DFT results

With rev-vdW-DF2, we obtain for GaSe (gallium selenide) (space group C2/m) a conduction-band effective mass of 0.23 m_0. Experiment gives GaSe (hexagonal, P63/mmc) an electron mass of 0.5 m_e (in the basal plane).
Calculations on InGaN2 (space group R3m) with optB88-vdW yield a mean atomic volume of 14 A^3/atom.
Calculations on Ti2Ag (space group I4/mmm) (+2% biaxial strain in the (001) plane) with PBEsol yield a (001) out-of-plane strain of -3.016 %.
Calculations on CoNi₄Si₁₀ (space group I4/m) (+1% (001) biaxial strain) with GFN1-xTB (tight binding) yield a mean atomic volume of 15 A^3/atom.
Calculations on Ge₃Zr₅ (space group P6₃/mcm) (uniaxially strained by +2% along [0001]) with PBEsol yield a mean density of states in a window of roughly ±0.4 eV centred on EF of 0.548 states/eV per atom and a uniaxial stress (tension positive) of 4.407 GPa.
With SevenNet-0 (machine-learned potential), we obtain for AgInS₄Zn₂ (space group I-42m) a GH of 20.53 GPa, a VRH Young's modulus of 55.25 GPa, an elastic modulus C11 of 74.88 GPa, an elastic modulus C12 of 50.29 GPa, an elastic modulus C13 of 51.54 GPa and an elastic modulus C33 of 81.93 GPa.
Calculations on CdHgZnS3 (space group P3m1) with PBE yield a lowest zone-centre optic mode frequency (negative when imaginary) of 27.61 cm-1.
With PBE0@PBE, we obtain for an isolated sheet of STeW (+1% equibiaxial in-plane strain) a calculated Eg of 2.2 eV.
Calculations on NbO (niobium monoxide) (space group Pm-3m) (-1% (001) biaxial strain) with PBE yield a lowest zone-centre optic mode frequency (negative when imaginary) of 140.3 cm-1.
Calculations on AgAuO (space group Cmme) (uniaxially strained by +0.8% along [100]) with PBEsol yield a directionally averaged hole effective mass (harmonic mean) of 0.262 m_0, an E_strained − E_unstrained of 0.081 meV/atom and a uniaxial stress (tension positive) of 0.223 GPa.
With rSCAN, we obtain for NbVO5 (space group Cm) (+4.5% shear strain between [010] and [100]) a calculated minimum direct band gap of 2.273 eV.
Calculations on AlAs₂In₂Sb (space group P3m1) (-0.8% (0001) biaxial strain) with PET-OMat-S+D3(BJ) (machine-learned potential) yield a mean atomic volume of 28 A^3/atom.
Calculations on AlGaIn₂Sb₄ (space group P-4m2) with vdW-DF-cx yield a mean atomic volume of 33 A^3/atom.
With rSCAN, we obtain for Pd3Bi2AlBr2 (space group I-4m2) a mean density of states in a window of roughly ±0.2 eV centred on EF of 0.295 states/eV per atom.
With RPBE, we obtain for CdCuO2 (space group P4/mmm) a calculated Eg of 0.0 eV.
Calculations on wurtzite GaN (space group P63mc) (at 2.5 GPa) with PBE yield a mean atomic volume of 12 A^3/atom. In the lab, GaN (P63mc) at ambient pressure shows a volume of 11.52 Å³/atom (diffraction).